{"compound": "2H delafossite AuAlO2", "method": "HSE06", "calculated E_gap [eV]": 0.8}
{"compound": "Sc2SeSF2", "space_group": "Pmm2", "system": "(3,3) superlattice", "method": "HSE06", "calculated E_gap [eV]": 1.3}
{"compound": "ScFeSiSe", "space_group": "C2/m", "system": "2 + 2 superlattice", "method": "PBEsol+DMFT", "calculated E_gap [eV]": 0.0}
{"compound": "YInN", "space_group": "P3m1", "system": "(2,2) superlattice", "method": "LDA", "calculated E_gap [eV]": 0.0}
{"compound": "Mn2Ga2Se5", "system": "two-dimensional (2D) nanosheet, 180°-twisted bilayer with Se directly above non-interfacial Se", "method": "rVV10", "calculated E_gap [eV]": 0.0}
{"compound": "InBiTe2", "space_group": "R-3m", "method": "BLYP", "calculated E_gap [eV]": 0.2}
{"compound": "InSnBi", "space_group": "P3m1", "method": "optB86b-vdW", "calculated E_gap [eV]": 0.0}
{"compound": "ordered TaSi0.5Ge1.5", "space_group": "Amm2", "method": "HISS", "calculated E_gap [eV]": 0.0, "experiment": "TaSi0.5Ge1.5 (alloy): band gap = 0 eV (metallic, no gap)"}
{"compound": "Sb3TeS", "space_group": "P2/m", "system": "(1,1) superlattice", "method": "SCAN+rVV10", "calculated E_gap [eV]": 0.0}
{"compound": "Mo4Rh2CoNi", "space_group": "Pmm2", "system": "(1,1) superlattice", "method": "OFR2", "calculated E_gap [eV]": 0.0}
{"compound": "TaCo2", "space_group": "Fd-3m", "method": "PBEsol+DMFT", "calculated E_gap [eV]": 0.0}
{"compound": "Hg4SrBi2", "space_group": "R-3m", "method": "HSE06", "calculated E_gap [eV]": 0.0}
{"compound": "TiNi2Si2", "space_group": "I4/mmm", "method": "PBEsol", "calculated E_gap [eV]": 0.0}
{"compound": "Nb2Fe", "space_group": "I4/mmm", "method": "r²SCAN", "calculated E_gap [eV]": 0.0}
{"compound": "MgSnO3 (magnesium metastannate)", "space_group": "Cmcm", "method": "revM11", "calculated E_gap [eV]": 9.6, "experiment": "MgSnO3 (phase not stated): optical gap = 3.38 eV (film, direct allowed, spray-deposited from 1:1 Mg:Sn solution, annealed at 500 C, Tauc plot)"}
{"compound": "BaSrO4", "space_group": "P-1", "system": "2 + 2 superlattice", "method": "GW (G0W0@r2SCAN)", "remark": "doubtful: the cells may differ in a second way, such as a distortion that only some of them made, so their differences needn't come from the stated change", "calculated E_gap [eV]": 4.6}
{"compound": "ScSF", "space_group": "P4/nmm", "method": "mBJ", "calculated E_gap [eV]": 1.6}
{"compound": "CuNi", "space_group": "P-3m1", "system": "(4,4) superlattice", "method": "r²SCAN", "calculated E_gap [eV]": 0.0}
{"compound": "BaCa2Zn2CdIn", "space_group": "R3m", "system": "1 + 1 superlattice", "method": "r²SCAN", "calculated E_gap [eV]": 0.0}
{"compound": "Cu3FeSe2S2", "space_group": "Cmm2", "system": "(1,1) superlattice", "method": "HISS", "calculated E_gap [eV]": 0.0}
{"compound": "Hf2Zr2FeCoNi2", "space_group": "Amm2", "system": "1 + 1 superlattice", "method": "rMS-RPBEl", "calculated E_gap [eV]": 0.0}
{"compound": "GePbC", "space_group": "I41md", "method": "MS-B86bl", "calculated E_gap [eV]": 0.0}
{"compound": "TaFe2Pt", "space_group": "P4/mmm", "method": "r2SCAN+SOC", "calculated E_gap [eV]": 0.0}
{"compound": "Hf6CN", "space_group": "P312", "method": "r2SCAN+rVV10", "calculated E_gap [eV]": 0.0}
{"compound": "TaNbMn2Fe2", "space_group": "Pmma", "system": "(2,2) superlattice", "method": "v2-sregTM", "calculated E_gap [eV]": 0.0}
{"compound": "ZrSeS", "space_group": "R-3m", "system": "(2,2) superlattice", "method": "HSE12s", "calculated E_gap [eV]": 1.2, "experiment": "ZrSeS (alloy, P-3m1): band gap = 1.32 eV (optical absorption)"}
{"compound": "TiCo2Rh", "space_group": "P4/mmm", "method": "TM", "calculated E_gap [eV]": 0.0}
{"compound": "Sn2Ge2SPoTe2", "space_group": "Fmm2", "system": "(1,1) superlattice", "method": "PBEsol", "calculated E_gap [eV]": 0.0}
{"compound": "AgAlCl3I", "space_group": "P1", "method": "HSE06", "calculated E_gap [eV]": 4.7}
{"compound": "K2FeRuO6", "space_group": "R-3m", "system": "2 + 2 superlattice", "method": "r²SCAN", "calculated E_gap [eV]": 0.0}
{"compound": "LiAuP2", "space_group": "Cc", "method": "PBEsol", "remark": "doubtful: the gap is so narrow that the bands may be crossed or inverted", "calculated E_gap [eV]": 0.1}
{"compound": "ordered Zr0.5Hf0.5O2", "space_group": "I41/a", "method": "DD-RSH-CAM", "remark": "doubtful: a label or description may not fit the structure that was computed", "calculated E_gap [eV]": 6.9}